With r2SCAN, we obtain for Sr₂(SO₃)(SO₄) (space group Cm, No. 8) (at T = 300 K) a 4ph percentage of the scattering rate of heat-carrying modes of 8 and a tunnelling contribution as a percentage of thermal conductivity of 9.
With HSE06 + spin-orbit coupling, we obtain for La3Si3Cl2 (space group C2/m) a Seebeck coefficient at zero doping and T = 300 K of -2 μV/K, a Seebeck coefficient at zero doping and T = 600 K of -10 μV/K and a Seebeck coefficient at zero doping and T = 900 K of -19 μV/K.
Calculations on Au-197 Mossbauer data on Ir₂AuZn₈ (space group Cmmm, No. 65) with r2SCAN yield a quadrupole splitting ΔE_Q of Au of -1.89 mm/s, a V_zz(Au) of -17.8 ×10²¹ V/m² and an Au quadrupolar asymmetry parameter η_Q of 0.05.
Calculations on La4Rh6O19 (space group I23) with HSE06 yield a computed band-gap energy of 0.21 eV.
Calculations on RhIrPd₂ (space group R3m, No. 160) with r2SCAN yield a V_zz(Ir) of 6.93 ×10²¹ V/m², an Ir quadrupolar asymmetry parameter η_Q of 0.00, a magnitude of C_Q(Ir) of 137 MHz and a max. NQR freq. (Ir) of 68.3 MHz.
With r2SCAN, we obtain for RhPtZn₆ (space group Pmm2, No. 25) a Rh quadrupolar asymmetry parameter η_Q of 0.24, a V_zz(Pt) of 5.90 ×10²¹ V/m² and a Pt quadrupolar asymmetry parameter η_Q of 0.74.
With r²SCAN + spin-orbit coupling, we obtain for Sc2VAuN (space group P4/mmm) an orbital moment μ_L of Sc for b-axis magnetisation of -0.019 μB and a m_L(Sc) with spins along the c direction of -0.007 μB.
With G₀W₀@PBE, we obtain for RbCuZrSe₃ (space group Cmcm, No. 63) (r2SCAN+rVV10 optimized structure) a computed band-gap energy of 1.17 eV. Experimentally, it has a band gap of 0.95 eV (diffuse reflectance).
Calculations on hole carriers in Sr₃(BO₃)As (space group P6₃/mmc, No. 194) with r²SCAN + spin-orbit coupling yield a peak thermoelectric power factor per relaxation time at 900 K of 47 ×10¹⁰ W/(m K² s).
With r2SCAN, we obtain for Au-197 Mossbauer data on Cu₂AuSi (space group Pmm2, No. 25) a quadrupole splitting ΔE_Q of Au of -0.65 mm/s, a V_zz(Au) of -5.83 ×10²¹ V/m² and an Au quadrupolar asymmetry parameter η_Q of 0.53.
Calculations on SrMgCr(PO₄)₂ (space group P1̄, No. 2) (at T = 300 K) with r²SCAN+U yield a LTC along the b-axis of 2.4 W/m-K.
With r²SCAN with HSE06 band edges, we obtain for a native O interstitial in yavapaiite-type BaSn(PO₄)₂ (growth conditions giving the lowest defect formation energy) a formation energy in the +2 charge state with the Fermi level at the valence band maximum of 1.53 eV.
Calculations on LaCrN₃ (space group C2/c, No. 15) with GW (G₀W₀@r²SCAN) yield a computed direct band gap of 2.17 eV, a computed band gap with SOC of 2.12 eV and a computed direct band gap with SOC of 2.17 eV.
With r2SCAN, we obtain for Au-197 Mossbauer data on La₃AuAl₃Sn₂ (space group P6̄2m, No. 189) a quadrupole splitting ΔE_Q of Au of -0.59 mm/s, a V_zz(Au) of -5.60 ×10²¹ V/m² and an Au quadrupolar asymmetry parameter η_Q of 0.00.
Calculations on VCr₂Ga (space group P4₂/mmc, No. 131) with r2SCAN yield a hull distance of 61 meV per atom, a density of states at the Fermi level of 0.43 per eV per atom, a band value of the electronic specific heat coefficient of 4.08 mJ/(mol K²) and a theoretical density of 6.62 g cm⁻³.
Calculations on C₁₆H₁₀Cl₂N₂O₄ (space group P2₁/c, No. 14) with r²SCAN+rVV10 shifted to the HSE06 gap yield a n at 589 nm of 1.50.
With r²SCAN+rVV10, we obtain for Ca₂PdAl (space group R3m, No. 160) a bulk resistivity times mean free path along the axis where the product is largest of 18.0 ×10⁻¹⁶ Ω m² and a transport spin polarization of 3 %.
Calculations on Ni₂RhPt₈ (space group P1̄, No. 2) with r2SCAN yield a Rh quadrupolar asymmetry parameter η_Q of 0.50.
Calculations on Sr2FeHfO6 (space group P4/mmm) with r2SCAN yield a Weiss temperature θ_W of 564 K.
With r²SCAN shifted to the HSE06 gap, we obtain for SrPdVO₅ (space group P1̄, No. 2) a direct optical absorption coefficient α at λ = 589 nm of 26 per μm.
With r²SCAN+rVV10 with HSE06 band edges, we obtain for Bi₂Se₃O₁₀(110) covered by AlF₃(112̄0) (remark: this method missed its lab check) a conduction band discontinuity ΔE_c (positive if higher in AlF₃) of 2.81 eV.
With r2SCAN, we obtain for Ca₃IrIn₃Ge₂ (space group P6̄2m, No. 189) a V_zz(Ir) of 6.54 ×10²¹ V/m² and an Ir quadrupolar asymmetry parameter η_Q of 0.00.
Calculations on an a-TiO₂/1L WSe₂ gate stack with r2SCAN (remark: a learned potential made the glass; this method failed its lab check) yield an insulator density of 3.211 g cm⁻³ and an optical permittivity of the dielectric of 4.547.
With r2SCAN, we obtain for La2ZnAl7 (space group P4mm) an average net Bader charge per Zn atom of -1.71 e.
With r²SCAN with HSE06 band edges, we obtain for O on N's site in Mg2ZnN2 (space group I4/mmm) (in equilibrium with the phases into which the crystal would decompose) (remark: further charges may be stable) a defect formation energy E^f for a mid-gap Fermi level of 0.56 eV.
Calculations on a Nb-for-W substitution in Tb₃WO₆(BO₃) (space group P6₃, No. 173) (growth conditions giving the lowest defect formation energy) with r²SCAN with HSE06 band edges (remark: further charges may be stable) yield a formation energy in the 0 charge state with the Fermi level at the valence band maximum of 1.89 eV and a formation energy in the -1 charge state with the Fermi level at the valence band maximum of 2.96 eV.
Calculations on a W-for-Sb substitution in Ba₂InSbO₆ (space group Fm3̄m, No. 225) (growth conditions giving the lowest defect formation energy) with r²SCAN with HSE06 band edges (remark: further charges may be stable; Its formation energy is below zero at every Fermi level, so either the crystal takes up this defect in bulk, or a competing phase that would limit it isn't listed) yield a formation energy in the +1 charge state with the Fermi level at the valence band maximum of -3.13 eV and a formation energy in the 0 charge state with the Fermi level at the valence band maximum of -0.52 eV.
With r²SCAN + spin-orbit coupling, we obtain for CrCo₂Pd₆ (space group Fmmm, No. 69) a magnetocrystalline anisotropy K of 0.86 MJ/m³ and a magnetic anisotropy energy (MAE) of 0.23 meV per magnetic atom.
With r2SCAN, we obtain for Y₂IrO₆ (space group P2₁/c, No. 14) a V_zz(Ir) of -8.10 ×10²¹ V/m², an Ir quadrupolar asymmetry parameter η_Q of 0.38, a magnitude of C_Q(Ir) of 160 MHz and a max. NQR freq. (Ir) of 81.9 MHz.
Calculations on Pd5AuP (space group P4/mmm) with r2SCAN yield a V_zz(Au) of 6.86 ×10²¹ V/m², an Au quadrupolar asymmetry parameter η_Q of 0.00, a magnitude of C_Q(Au) of 90.8 MHz and a max. NQR freq. (Au) of 45.4 MHz.
With r2SCAN, we obtain for SrIr₄In₈ (space group I4/mmm, No. 139) a V_zz(Ir) of -10.9 ×10²¹ V/m² and an Ir quadrupolar asymmetry parameter η_Q of 0.07.
Calculations on the neutral Mg vacancy in maricite-type AgMgVO₄ (Mg-rich growth conditions) with r2SCAN (remark: ends as Ag on Mg's site beside a vacancy of Ag) yield a variation of the total magnetic moment of 0.0 μB.